Task: estimate the HISS result for MgSnBr6 (space group R-3, rhombohedral).
Answer: theoretical lowest direct bandgap 2.643 eV

Q: What does rev-vdW-DF2 give for ordered CsCl0.2I0.8 (space group Immm, orthorhombic)?
A: The theoretical lowest direct bandgap is 3.710 eV.

Q: What does HSE06 hybrid DFT give for SrAg2Te2 (space group P-3m1, trigonal)?
A: The theoretical lowest direct bandgap is 1.726 eV and the direction-averaged hole mass m_h (harmonic mean) is 0.260 mₑ.

Task: estimate the HSE06 hybrid DFT result for ordered Cs0.5Rb0.5VN2 (space group F-43m, cubic) (+2% [110] uniaxial strain).
Answer: theoretical lowest direct bandgap 1.255 eV, E_strained − E_unstrained 2.889 meV per atom and σ_uniaxial (tensile > 0) 2.674 GPa

Task: estimate the DD-PBE0 result for Rb2SCl6 (space group Fm-3m, cubic) (in the Rb2SeCl6 lattice).
Answer: theoretical lowest direct bandgap 4.149 eV

Task: estimate the HSE06 hybrid DFT result for LiZrNO (space group P-6m2, hexagonal).
Answer: theoretical lowest direct bandgap 2.728 eV

Task: estimate the HISS+SOC result for As4O5 (space group P21/m, monoclinic).
Answer: theoretical lowest direct bandgap 3.515 eV

Q: What does HSEsol give for NaCuS (space group F-43m, cubic)?
A: The theoretical lowest direct bandgap is 1.474 eV.

Q: What does HSE06+D3 give for γ-nitrogen (N)?
A: The theoretical lowest direct bandgap is 9.375 eV and the total energy with respect to the Immm structure is -3.48 meV per atom.
Experimentally, N2 (Pa-3) has an optical gap of 8.5 eV (film, 6 K, VUV absorption).

Q: What does DFT-LDA give for Li4CaN2 (space group I41/amd, tetragonal) (in the Li4SrN2 lattice)?
A: The theoretical lowest direct bandgap is 1.373 eV.

Task: estimate the DSH result for InAl2B2N5 (space group Imm2, orthorhombic) (-1.5% [001] uniaxial strain).
Answer: theoretical lowest direct bandgap 4.320 eV

Task: estimate the HSE06 hybrid DFT result for K2InBiCl6 (space group R3, rhombohedral) (+2.25% shear, axes [11-20] and [0001]).
Answer: theoretical lowest direct bandgap 3.081 eV

Q: What does BEEF-vdW give for Ga2AlPAs2 (space group I-4m2, tetragonal) ((001) biaxial strain, ε = -0.8%)?
A: The theoretical lowest direct bandgap is 1.102 eV.

Q: What does HSE06 hybrid DFT give for ordered Mg0.5Zn0.5O (space group P-4m2, tetragonal)?
A: The theoretical lowest direct bandgap is 3.696 eV.
When Mg0.5Zn0.5O (alloy, P63mc) is measured, the band gap is 4.5 eV (film).

Q: What does HSE06 hybrid DFT give for MgHg2STe2 (space group P3m1, trigonal)?
A: The theoretical lowest direct bandgap is 0.595 eV and the direction-averaged hole mass m_h (harmonic mean) is 0.148 mₑ.

Q: What does HSE06 hybrid DFT give for ScIn6GaN8 (space group P3m1)?
A: The theoretical lowest direct bandgap is 1.216 eV.

Task: estimate the AM05 result for B3P2Sb (space group Imm2) (at 6 GPa).
Answer: theoretical lowest direct bandgap 0.730 eV

Q: What does HSE06 hybrid DFT give for ordered ScTe0.5Se1.5 (space group P1, triclinic) ((010) biaxial strain, ε = -4.5%)?
A: The theoretical lowest direct bandgap is 1.059 eV.

Q: What does r2SCAN+rVV10 give for pyrite-type SnO2 (space group Pa-3)?
A: The theoretical lowest direct bandgap is 1.793 eV.
In the lab, SnO2 (P42/mnm) shows a band gap of 3.6 eV (bulk).

Task: estimate the DD-RSH-CAM result for SbOBr (space group P4/nmm, tetragonal).
Answer: theoretical lowest direct bandgap 3.029 eV

Task: estimate the vdW-DF-cx result for AlBNP (space group P3m1) (at 10 GPa).
Answer: theoretical lowest direct bandgap 1.579 eV

Task: estimate the HSE06 hybrid DFT result for HgInPTe (space group R3m, rhombohedral) (in the HgInPSe lattice).
Answer: theoretical lowest direct bandgap 0.551 eV

Q: What does GLLB-SC give for Cs4BaSr3Bi4 (space group I-42m)?
A: The theoretical lowest direct bandgap is 2.204 eV.

Q: What does MN15 give for ordered Mg0.25Zn0.75O (space group P-43m, cubic) (ε = -4.5% along [001], all other strain components zero)?
A: The theoretical lowest direct bandgap is 4.898 eV.
Measurements on Mg0.25Zn0.75O (alloy, P63mc) find a band gap of 3.83 eV (film, optical absorption).